Computed values

Nb$_2$CoSb (P2$_1$/m, no. 11) was studied in hybrid DFT (HSE06), where its magnetization M equals 0.50 Bohr magnetons per atom. CsIBr6 (P-1) (started as P-1) was studied in DFT (r2SCAN), where its a equals 5.546 angstrom, its length of lattice vector b equals 7.187 angstrom, its length of lattice vector c equals 8.762 angstrom, its mass density equals 3.820 g/cm^3, its mean nearest-neighbour (NN) spacing equals 2.748 angstrom and its minimum pair distance r$_{min}$ around Cs sites equals 3.718 angstrom. Within DFT (r2SCAN), ScAu$_2$O$_4$ (I4$_1$/a, no. 88) is found to have a heat of formation of -1.37 eV atom⁻¹. Within DFT-PBEsol, Ge3Si2C (P3m1) (-1% biaxial strain in the (10-10) plane) is found to have a density of states within about 0.4 eV of the Fermi energy of 0.152 states/eV per atom, an E$_{strained}$ − E$_{unstrained}$ of 2.355 meV atom⁻¹ and a mean in-plane normal stress in the tension-positive convention of -2.081 GPa. C$_{14}$H$_{14}$N$_4$S$_6$ (P$\bar{1}$, no. 2) was studied in HSE06+D3(BJ), where its heat of formation equals -0.02 eV atom⁻¹. Within DFT (r2SCAN), Zr$_4$MoN$_4$ (I4/m, no. 87) (-1.5% biaxial strain in the (001) plane) is found to have a density of states within about 0.2 eV of the Fermi energy of 0.177 states/eV per atom, an E$_{strained}$ − E$_{unstrained}$ of 11.33 meV atom⁻¹ and a mean in-plane normal stress in the tension-positive convention of -9.744 GPa. Sc$_3$CoIn (P6$_3$/mmc, no. 194) was studied in SCAN (remark: doubtful: it includes the strain energy of another functional's geometry), where its heat of formation equals -0.40 eV atom⁻¹. Within SevenNet-l3i5 (machine-learned potential), GeSi7 (R-3m) (+2.4% biaxial strain in the (0001) plane) is found to have an atomic volume of 24.1 Å3/atom. Within DFT (r2SCAN), Nb2CoCu (I4/mmm) is found to have a mass density of 8.885 g/cm^3, a mean nearest-neighbour (NN) spacing of 2.572 angstrom, an a of 3.821 angstrom, a length of lattice vector c of 15.78 angstrom and an average Nb-site bond length (first coordination sphere) of 2.783 angstrom. Mg$_5$BeNiSe$_8$ (Immm, no. 71) was studied in evGW@r²SCAN, where its calculated energy band gap equals 1.60 eV. Within DFT-PBEsol, Ti$_3$Fe$_2$Pt (P4/mmm, no. 123) is found to have a lowest zone-center optical phonon frequency (negative if imaginary) of 66.89 cm-1. CdZnSSe (R3m, no. 160) (on the lattice of MgZnSSe) was studied in HSE06@PBE, where its calculated direct band gap equals 2.306 eV. In experiments on Cd0.5Zn0.5S0.5Se0.5 (wurtzite, P63mc), the band gap is 2.45 eV (film, 300 K, optical transmission). Pd$_4$Cu$_2$InGa (I4/mmm, no. 139) was studied in PET-OMat-S (machine-learned potential), where its lowest zone-center optical phonon frequency (negative if imaginary) equals 29.01 cm-1. Co$_5$Cu$_3$ (R$\bar{3}$m, no. 166) was studied in DFT (LDA), where its density of states within about 0.2 eV of the Fermi energy equals 1.122 states/eV per atom, its degree of spin polarisation around E$_F$ equals -71.10 % and its highest spin moment of any atom equals 1.530 Bohr magnetons. Ga$_2$AlB$_2$As$_5$ (Cm, no. 8) (Cm order with 50% unlike pairs) was studied in DFT (LDA), where its calculated energy band gap equals 0.44 eV. Mn$_3$Fe$_3$PdNi (Cmcm, no. 63) was studied in MACE-MPA-0 (machine-learned potential), where its aggregate shear-wave velocity V$_S$ equals 2.462 km/s and its Debye temperature from elastic wave velocities equals 352.4 K. Within vdW-DF-C09, Bi$_2$Sb$_2$S$_3$ (R$\bar{3}$m, no. 166) is found to have a heat of formation of -0.40 eV atom⁻¹. Sr$_6$TeS$_4$Se (C2/m, no. 12) (at 1 GPa) was studied in vdW-DF-C09, where its calculated direct band gap equals 2.521 eV. KAg2PSe4 (I222) was studied in SevenNet-l3i5 (machine-learned potential), where its Hill shear modulus equals 7.56 GPa, its Young's modulus (Voigt–Reuss–Hill average) equals 20.10 GPa, its Hill-averaged Poisson ratio equals 0.329, its longitudinal sound velocity v$_l$ (polycrystalline) equals 2.542 km/s, its aggregate shear-wave velocity V$_S$ equals 1.282 km/s and its Debye temperature from elastic wave velocities equals 142.4 K. V2Ta4C3N3 (P3m1) was studied in hybrid DFT (HSE06), where its heat of formation equals -0.72 eV atom⁻¹. Within vdW-DF3-opt2, RuAl3 (P63/mmc) (+2% biaxial strain in the (11-20) plane) (remark: doubtful: the average over energy may be far from the value at the Fermi level itself, and can even change the other way) is found to have a density of states within about 0.2 eV of the Fermi energy of 0.255 states/eV per atom. Within hybrid DFT (HSE06), Sn$_3$HfS$_3$Se$_5$ (P3m1, no. 156) (-1% biaxial strain in the (0001) plane) is found to have a calculated energy band gap of 1.14 eV. Within hybrid DFT (HSE06), ScInAlN$_3$ (P3m1, no. 156) (-2.4% uniaxial strain along [0001]) is found to have a calculated energy band gap of 2.06 eV. Within DFT (LDA), W$_2$Cu (P6$_3$/mmc, no. 194) is found to have a density of states within about 0.2 eV of the Fermi energy of 0.592 states/eV per atom. Within SevenNet-l3i5 (machine-learned potential), La2Y4Li5Cd (I4/mmm) is found to have an atomic volume of 27.2 Å3/atom. RbZnCrF6 (P312) was studied in DFT-PBEsol, where its lowest zone-center optical phonon frequency (negative if imaginary) equals 76.92 cm-1. Within DFT (r2SCAN), Mg$_2$GeSn$_3$O$_6$ (Cm, no. 8) is found to have a heat of formation of -1.72 eV atom⁻¹. Within vdW-DF3-opt2, C$_{16}$H$_{28}$N$_2$O$_2$Hg (C2, no. 5) is found to have a calculated direct band gap of 2.761 eV. Within PET-OMat-S (machine-learned potential), ZrIr$_2$Co (P4/mmm, no. 123) is found to have a c$_{44}$ of 169.1 GPa, a Hill-averaged Poisson ratio of 0.261, a longitudinal sound velocity v$_l$ (polycrystalline) of 5.262 km/s, an aggregate shear-wave velocity V$_S$ of 2.992 km/s and a Debye temperature from elastic wave velocities of 402.9 K. Within hybrid DFT (HSE06), CaVCrB$_6$ (Imm2, no. 44) is found to have a calculated energy band gap of 0.00 eV. Hf$_4$ZrC$_4$ (I4/m, no. 87) was studied in N12, where its heat of formation equals -0.90 eV atom⁻¹. Within DFT-PBEsol, Hf$_2$IrSi$_2$ (C2/m, no. 12) (at 2 GPa) is found to have an atomic volume of 16.0 Å3/atom.